First-principles data

As measured, TaYO4 (P2/c) has a volume of 12.22 Å³/atom (diffraction). When TaYO4 (Cmc2_1, #36) is calculated with SevenNet-l3i5 (machine-learned potential), the mean atomic volume is 13.6 Å³/atom.
When Hf4InC2Bi (P-6m2) is calculated with DFT (PBEsol), the electronic DOS in a window of about ±0.2 eV centered on the Fermi energy is 0.292 states/eV per atom.